Calculated properties

At the HISS level, the (100) surface of BeAg2SnS4 [I-4] (11.3 Å film) shows a theoretical smallest direct gap of 2.924 eV.
According to HSE06, the (10-10) surface of CsBr [P63/mmc] (12.9 Å film) has a theoretical smallest direct gap of 4.815 eV. As measured, bulk CsBr (CsCl type, Pm-3m) has a band gap of 7.3 eV (mostly low-temperature values).
According to HSE06, CoSb2-type iridium dinitride has a theoretical smallest direct gap of 1.715 eV.
According to N12-SX, a (110)-oriented surface of LiScAuAl intermetallic [No. 216] (slab thickness = 4.5 Å) has a theoretical smallest direct gap of 0.230 eV.
According to HISS+SOC, a 2D form of ordered Hf$_{0.25}$Zr$_{0.75}$Se$_{2}$ [No. 166] (1 ML) has a theoretical smallest direct gap of 1.294 eV and a hole mass (harmonic mean over directions) of 0.188 m_e.
According to HSE06, the BaHOBr(010) surface [No. 62] (slab thickness = 6.5 Å) has a theoretical smallest direct gap of 5.241 eV.
At the HSE06 level, ilmenite-type MgGeO3 [R-3] shows a theoretical smallest direct gap of 6.150 eV. In experiments on MgGeO3 (Pbca), the optical gap is 5.68 eV (polycrystal, 295 K, diffuse reflectance).
At the HSEsol level, the (010) surface of In3Al2N3P2 [Cm] (3.6 Å film) shows a theoretical smallest direct gap of 3.029 eV.